{"formula": "BaEr2CuO5", "sg": "Pnma", "xc": "DFT (LDA)", "remark": "4f moments left out", "m_spin(Cu) [μ_B]": 0.51}
{"formula": "monoclinic copper difluoride", "sg": "No. 14", "xc": "B3LYP", "m_spin(Cu) [μ_B]": 0.80, "observed": "ordered moment = 0.75 μB (monoclinic distorted rutile, for Cu, neutron powder diffraction)"}
{"formula": "Cu3Mg(OH)6Cl2", "sg": "No. 164", "xc": "B3LYP", "m_spin(Cu) [μ_B]": 0.74}
{"formula": "spinel CuV2S4", "xc": "B3LYP", "m_spin(Cu) [μ_B]": 0.10, "m_spin(V) [μ_B]": 1.72}
{"formula": "dolerophanite (copper(II) oxysulfate)", "xc": "BLYP", "m_spin(Cu) [μ_B]": 0.51, "observed": "ordered moment = 0.86 μB (monoclinic dolerophanite, for Cu, 1.5 K, neutron powder diffraction)"}
{"formula": "Ca2CuO3 (dicalcium cuprate)", "sg": "No. 71", "xc": "DFT (PBEsol)", "m_spin(Cu) [μ_B]": 0.21, "observed": "ordered moment = 0.09 μB (quasi one-dimensional corner-sharing Cu-O chain structure, single crystal, for Cu, zero-field muon spin relaxation)"}
{"formula": "BaHo2CuO5", "sg": "Pnma", "xc": "HSEsol", "remark": "4f moments left out", "m_spin(Cu) [μ_B]": 0.70}
{"formula": "Ba2CuTeO6", "sg": "No. 12", "xc": "BLYP", "remark": "it relaxed far from the starting structure", "m_spin(Cu) [μ_B]": 0.52}
{"formula": "BaSm2CuO5", "sg": "Pnma", "xc": "r2SCAN+rVV10", "remark": "4f moments left out", "m_spin(Cu) [μ_B]": 0.63}
{"formula": "CaCuP2O7", "sg": "P21/c", "xc": "revPBE+D3", "m_spin(Cu) [μ_B]": 0.65}
{"formula": "Tl2Ba2CaCu2O8 (TBCCO-2212)", "sg": "No. 139", "xc": "LAK", "m_spin(Cu) [μ_B]": 0.54}
{"formula": "copper(II) aluminate spinel", "xc": "r2SCAN0", "m_spin(Cu) [μ_B]": 0.82}
{"formula": "triclinic cupric tungstate", "sg": "No. 2", "xc": "DFT (PBEsol)", "m_spin(Cu) [μ_B]": 0.54, "observed": "ordered moment = 0.67 μB (triclinic cuproscheelite, for Cu)"}
{"formula": "monoclinic copper monoxide", "sg": "No. 15", "xc": "DFT (PBE)", "m_spin(Cu) [μ_B]": 0.00, "observed": "ordered moment = 0.6 μB (monoclinic, for Cu)"}
{"formula": "Rb2CuCl4 (rubidium tetrachlorocuprate(II))", "sg": "No. 64", "xc": "HSE06+D3", "m_spin(Cu) [μ_B]": 0.66}
{"formula": "CuCd(SeO3)2", "sg": "No. 14", "xc": "r2SCAN0", "m_spin(Cu) [μ_B]": 0.79}
{"formula": "green phase BaDy2CuO5", "xc": "DFT (r2SCAN)", "remark": "4f moments left out", "m_spin(Cu) [μ_B]": 0.63}
{"formula": "chalcanthite (CuSO4·5H2O)", "xc": "optB88-vdW", "m_spin(Cu) [μ_B]": 0.69}
{"formula": "Cs2CuCl4", "sg": "Pnma", "xc": "RPBE", "m_spin(Cu) [μ_B]": 0.53}
{"formula": "Ba2Cu3O4Cl2", "sg": "No. 139", "xc": "rev-vdW-DF2", "m_spin(Cu) [μ_B]": 0.42, "observed": "ordered moment = 0.61 μB (for Cu, 5 K, neutron powder diffraction)"}
{"formula": "CuSO4", "sg": "Pnma", "xc": "optB86b-vdW", "m_spin(Cu) [μ_B]": 0.57, "observed": "ordered moment = 1 μB (powder, for Cu, neutron diffraction)"}
{"formula": "CuAs2O4 (copper(II) metaarsenite)", "sg": "No. 135", "xc": "revPBE", "remark": "it relaxed far from the starting structure", "m_spin(Cu) [μ_B]": 0.59}
{"formula": "Sr2CuO2Br2", "sg": "I4/mmm", "xc": "HSE06+D3", "m_spin(Cu) [μ_B]": 0.67}
{"formula": "T′-phase neodymium copper oxide", "xc": "r2SCAN0", "remark": "4f moments left out", "m_spin(Cu) [μ_B]": 0.71, "observed": "ordered moment = 0.46 μB (for Cu, neutron scattering)"}